Q: What does GW (G0W0 from PBE) give for ordered W0.5Mo0.5Se2 in No. 187?
A: The calculated smallest direct gap is 1.871 eV.
Measurements on W0.5Mo0.5Se2 (alloy, P63/mmc) find a smallest direct gap of 1.6 eV (80 K, reflectance).

Task: estimate the DFT-r2SCAN result for CdHgPBr in No. 25 (external pressure of 4 GPa).
Answer: calculated smallest direct gap 1.548 eV